Simulation summary

MoNbS₃Se (space group P3m1) by optB88-vdW (remark: doubtful: it includes the strain energy of another functional's geometry) => heat of formation -1.03 eV atom⁻¹
Al₄GaP₅ (space group Cm), -2% equibiaxial strain in (001) by DFT-PBEsol => hole effective mass m_h* harmonically averaged over directions 0.323 m₀, energy relative to the unstrained structure 8.124 meV per atom, mean in-plane stress (negative in compression) -3.186 GPa
Ti3TaCo8 (space group R3m) by EAM (force field) => frequency of the lowest Γ-point optical mode (negative values denote imaginary frequencies) 62.85 1/cm
LuO₄Ta (space group P4̄m2) by DFT (r2SCAN) (remark: doubtful) => m_e* 0.72 m₀
AlBN₂ (space group P3m1), +3% equibiaxial strain in (0001) by GLLB-SC => m_e* 0.57 m₀
Bi₂Pd (space group P31m) by DFT-PBE => cell volume per atom 27.0 Å3/atom [experiment: Bi2Pd (I4/mmm): volume = 24.46 Å³/atom (diffraction)]
Na₂NbO₆Ta (space group R3̄) by r2SCAN+rVV10 => cell volume per atom 11.7 Å3/atom
O₄TiZr (space group P2₁), uniaxial strain ε = -1.5% along [010] by DFT (LDA) (remark: doubtful) => m_e* 1.91 m₀
Al₂GaN₃ (space group P3m1), -0.5% equibiaxial strain in (0001) by DFT-PBE => hole effective mass m_h* harmonically averaged over directions 0.707 m₀, energy relative to the unstrained structure 0.842 meV per atom, mean in-plane stress (negative in compression) -2.273 GPa
GaN₄Sc₃ (space group C2/m) by DFT (r2SCAN) => bulk elastic modulus 214 GPa
GeHf₂O₆ (space group C222) by DFT-PBE => cell volume per atom 22.1 Å3/atom
α-MoTe₂, (0001) biaxial strain, ε_∥ = +2%, ε_⊥ = 0 by GW (G₀W₀@PBE) => theoretical energy band gap 0.94 eV [experiment: unstrained MoTe2 (2H, P63/mmc): band gap = 1.0 eV (indirect, bulk)]
O₈SiTi₃ (space group C2/m), (001) biaxial strain, ε_∥ = +1.6%, ε_⊥ = 0 by GFN1-xTB (tight binding) => hole effective mass m_h* harmonically averaged over directions 0.967 m₀, energy relative to the unstrained structure 5.904 meV per atom, mean in-plane stress (negative in compression) 6.426 GPa
Mg3Cd4HgSe8 (space group Pm), +2% biaxial strain in the (010) plane by DFT (LDA) => theoretical energy band gap 0.56 eV
GeSi₅ (space group P3m1), (0001) biaxial strain, ε_∥ = +2.25%, ε_⊥ = 0 by DFT-PBEsol (remark: without LO-TO splitting) => ω_max(Γ) 479 1/cm
I₂NbO (space group C2), under uniaxial strain of -3% in the [001] direction, other dimensions fixed by r2SCAN+rVV10 => frequency of the lowest Γ-point optical mode (negative values denote imaginary frequencies) 53.45 1/cm
marcasite FeS2 (space group Pnnm), -1.6% uniaxial strain along [001] by DFT-PBE => cell volume per atom 13.5 Å3/atom [experiment: unstrained FeS2 (Pnnm): volume = 13.61 Å³/atom (diffraction)]
AlN (space group Fm3̄m) by GW (G₀W₀@PBE) => theoretical direct gap E_g,dir 7.313 eV [experiment: AlN (F-43m): smallest direct gap = 5.93 eV (film, spectroscopic ellipsometry)]
NbFeB (space group P-62m) by MS2 (remark: doubtful: it includes the strain energy of another functional's geometry) => heat of formation -0.54 eV atom⁻¹
WO3 (space group Pm-3m), -1% uniaxial strain along [110] by DFT-PBEsol => cell volume per atom 13.7 Å3/atom [experiment: unstrained WO3 (P21/c): volume = 13.22 Å³/atom (diffraction)]
AlGa₃O₆ (space group Cm), uniaxial strain ε = -3.6% along [010] by DFT-PBE => m_e* 0.27 m₀
spinel MnO₄Rh₂, +2.4% equibiaxial strain in (001) by CHGNet 0.3.0 (machine-learned potential) => cell volume per atom 12.0 Å3/atom
Ru (space group Fm3̄m) by RPBE => average DOS within approximately ±0.2 eV of the Fermi level 1.136 states/eV per atom, mean Fermi velocity ⟨v_F⟩ 6.552 10⁵ m/s, Voigt–Reuss–Hill shear modulus 181.7 GPa, Hill-averaged Young's modulus 450.4 GPa, second-order elastic constant C11 451.4 GPa, second-order elastic constant C12 207.1 GPa [experiment: Ru (P63/mmc): Young's modulus = 414 GPa (annealed); Ru (hcp, P63/mmc): shear modulus = 173 GPa]
Mg3Zn2O5 (space group R-3m) by DFT-PBEsol => hole effective mass m_h* harmonically averaged over directions 1.098 m₀
Mo₃SSe₇W, 2D sheet by LAK => hole effective mass m_h* harmonically averaged over directions 0.545 m₀
PbSe (space group P63/mmc) by PBE0 => theoretical energy band gap 2.33 eV [experiment: PbSe (halite, Fm-3m): band gap = 0.26 eV (298 K)]
GeMo₂Si₇W₂ (space group P4mm) by DFT (r2SCAN) => a-axis lattice constant 3.223 Å, c lattice constant 15.72 Å, density 8.425 g/cm^3, mean NN distance 2.590 Å
Co₂Mn₂N (space group Cmmm), uniaxial strain ε = +1.5% along [100] by DFT-PBE => cell volume per atom 10.5 Å3/atom
CdS (space group R3m), initially R3m, polymorph 2 by DFT-PBE => cell volume per atom 26.1 Å3/atom [experiment: CdS (F-43m): volume = 24.81 Å³/atom (diffraction)]
Al₂GaN₆Sc₃ (space group Cm), in the Sc₃InAl₂N₆ lattice by DFT-PBEsol => m_e* 0.26 m₀
fluorite-type PtAl2 (space group Fm-3m) by MACE-MPA-0 (machine-learned potential) => cell volume per atom 17.4 Å3/atom [experiment: volume = 17.20 Å³/atom (diffraction)]
NaCl-type AsLa, uniaxial strain ε = +0.5% along [111] by DFT-PBEsol => frequency of the lowest Γ-point optical mode (negative values denote imaginary frequencies) 128.8 1/cm